{"compound": "SnPd3", "space_group": "#139", "method": "SevenNet-l3i5 (machine-learned potential)", "V/N [Å3/atom]": 16.5, "observed": "SnPd3 (Pm-3m): volume 15.61 Å³/atom (diffraction)"}
{"compound": "Al2BaSe2Te2", "space_group": "#66", "method": "LDA", "V/N [Å3/atom]": 30.2}
{"compound": "SnCdP2 chalcopyrite", "method": "PBEsol+D3", "V/N [Å3/atom]": 24.4}
{"compound": "Sc5SiTe5", "space_group": "C2/m", "method": "r²SCAN", "V/N [Å3/atom]": 26.5}
{"compound": "NP-SnPdLa", "method": "HSE", "V/N [Å3/atom]": 24.5}
{"compound": "Cu4RhTa", "space_group": "#216", "method": "rMS-RPBEl", "V/N [Å3/atom]": 12.6}
{"compound": "ordered In0.25Ga0.75P0.5Sb0.5", "space_group": "#115", "method": "PET-OMat-S (machine-learned potential)", "V/N [Å3/atom]": 26.7}
{"compound": "Al3Ga5C6", "space_group": "Pm", "method": "PET-OMat-S (machine-learned potential)", "V/N [Å3/atom]": 12.3}